1. K3Cu3As2 (R-3m), -3% biaxial strain in the (0001) plane: HSEsol calculated band gap 1.9 eV
2. Pb2NbSnO6 (P4mm): RPBE (remark: doubtful: it includes the strain energy of another functional's geometry) energy of formation -1.5 eV/atom
3. Ca (P6₃/mmc): revTPSS calculated band gap 0.0 eV; vs experiment: Ca (fcc, Fm-3m): band gap 0 eV (a metal, no gap)
4. K₂Ag₂SeTe (P4mm): DFT-PBEsol lattice constant a 4.587 Å, lattice constant c 7.768 Å, density 5.085 g/cm³, mean distance to the nearest neighbour 3.002 Å, shortest distance from Ag to its first shell of neighbours 2.797 Å, longest distance from Ag to its first shell of neighbours 2.850 Å
5. In₂PAs (P3m1): PBE0 calculated smallest direct gap 1.233 eV
6. Pb₂BiNbO₆ (I4/m): DFT-r2SCAN hole mass (harmonic mean over directions) 0.434 m_e
7. RuCuAl₄ (P4/nmm), under biaxial strain of +1% in the (001) plane: DFT-PBEsol density of states within about 0.4 eV of the Fermi level 0.421 states/eV per atom
8. Pb2ZrTiO6 (I4mm), -2.4% biaxial strain in the (001) plane: TASK calculated smallest direct gap 3.863 eV
9. Rb3BrI2 (P4/mmm): DFT-PBEsol energy of formation -1.7 eV/atom
10. GeTe (Fm-3m), constrained to the MnTe lattice: WC+SOC mean Fermi velocity 6.950 10⁵ m/s
11. Pb₂TiSnO₆ (P4/mmm): TPSS calculated smallest direct gap 1.862 eV
12. SiGe₅N₈ (Pm): DFT (LDA) energy of formation -0.6 eV/atom
13. AgAsSe₂ (R-3m), external pressure of 0.5 GPa: PW91 density of states within about 0.2 eV of the Fermi level 0.111 states/eV per atom
14. Sc₂O₃ (R-3): DFT-PBEsol calculated smallest direct gap 4.112 eV; vs experiment: Sc2O3 (Ia-3): band gap 6.3 eV
15. MgZnSe₂ (P3m1), under biaxial strain of +1.6% in the (0001) plane: PBEsol+D3(BJ) lowest optical phonon at the zone centre (negative if imaginary) 47.49 cm⁻¹
16. HfWC₂ (P4/mmm): PW91 density of states within about 0.2 eV of the Fermi level 0.363 states/eV per atom, mean Fermi velocity 7.531 10⁵ m/s
17. NbTiN₂ (P-6m2), constrained to the HfTiN₂ lattice: LDA (VWN) density of states within about 0.2 eV of the Fermi level 0.539 states/eV per atom, mean Fermi velocity 3.608 10⁵ m/s
18. RuNiSi₄ (R-3m), external pressure of 2.5 GPa: DFT-r2SCAN volume 14 Å³/atom
19. LiScO₂ (P-6m2): DFT-PBE elastic Debye temperature 646.1 K
20. Sc3In2Al3N8 (Cm), +2.25% biaxial strain in the (010) plane: DFT-PBE longest distance from In to its first shell of neighbours 2.422 Å, strain normal to the (010) plane -1.918 %
21. Zn₃Se₂S (Imm2): DFT-PBE lattice constant a 3.987 Å, lattice constant b 11.97 Å, lattice constant c 5.635 Å, density 4.769 g/cm³, mean distance to the nearest neighbour 2.402 Å
22. Zn₂HfO₄ (Fd-3m): DFT (LDA) (remark: doubtful: it includes the strain energy of another functional's geometry) energy of formation -2.5 eV/atom
23. SnGeO₄ (Cmmm), uniaxially strained by -1.5% along [001]: GW (G0W0 from PBE) calculated smallest direct gap 2.726 eV
24. CdZnSeTe (P3m1), +0.75% biaxial strain in the (11-20) plane: DFT-HSE06 calculated band gap 1.5 eV